Formula & Space group & Case & Theory & Remark & Result & experiment \\
\hline
SnMgO2 & P21/m, #11 & -1.5% biaxial strain in the (001) plane, other dimensions held & PBEsol & - & theoretical E_gap 1.61 eV & - \\
Ti2CuAl & Cmmm & at 4 GPa & optB88-vdW & - & DOS within ~0.2 eV of EF 1.045 states/eV per atom; mean Fermi speed 3.026 10⁵ m/s & - \\
alpha-AlH3 & - & +2% uniaxial strain along [0001], other dimensions held & GW (G0W0@PBE) & - & theoretical E_gap 4.00 eV & unstrained AlH3 (R-3c): optical gap = 3.72 eV (powder, UV-vis diffuse reflectance absorption edge) \\
Pb2SnTiO6 & P4mm, #99 & +1% biaxial strain in the (001) plane & PBEsol & - & mean atomic volume 13.3 Å³ per atom & - \\
Zr4CN3 & R-3m, #166 & - & PBEsol & - & mean atomic volume 12.1 Å³ per atom & - \\
WMoTe4 & P-6m2 & - & GW (G0W0@PBEsol) & - & theoretical minimum direct band gap 1.222 eV & - \\
open-framework Si (Si24) & - & -3% biaxial strain in the (100) plane & GFN1-xTB (tight binding) & doubtful: the gap is so narrow that the bands may be inverted & directionally averaged hole effective mass (harmonic mean) 0.445 m0 & unstrained Si (phase not stated): hole mass = 0.16 m_e (lowest hole mass) \\
CsCuI3 & P63/mmc, #194 & on the lattice of CsMnI3 & PBE & - & magnetic moment per atom 0.00 μB per atom & - \\
YF3 & Pm-3m & - & vdW-DF2 & - & theoretical minimum direct band gap 7.312 eV & - \\
zinc-blende HgTe & - & - & PBE & without LO-TO splitting & ω_max(Γ) 98 cm⁻¹ & HgTe (zinc blende, F-43m): highest zone-centre phonon = 116 cm⁻¹ (film, 1.5 K, resonant Raman scattering) \\
PbSi3C2Ge2 & P3m1, #156 & at 12 GPa & GFN1-xTB (tight binding) & - & theoretical E_gap 0.00 eV & - \\
cubic BaF2 & Fm-3m, #225 & -1% biaxial strain in the (110) plane & PBE & - & low-frequency dielectric constant 8.1 & unstrained BaF2 (fluorite, Fm-3m): static permittivity = 7.359 (298 K) \\
RbTiOSe & Pmm2, #25 & - & r²SCAN & - & maximum spin magnetic moment on a single atom 0.862 μ_B & - \\
ordered Hf0.75Zr0.25 & Pmm2, #25 & +1.2% biaxial strain in the (010) plane & PET-OMat-S (machine-learned potential) & - & mean atomic volume 23.0 Å³ per atom & - \\
ordered Sn0.125Ge0.875 & R3, #146 & +1.2% biaxial strain in the (0001) plane & PBE & - & mean atomic volume 23.5 Å³ per atom & - \\
Au9Ag2CuIn3 & P3m1, #156 & - & rev-vdW-DF2 & - & DOS within ~0.4 eV of EF 0.324 states/eV per atom & - \\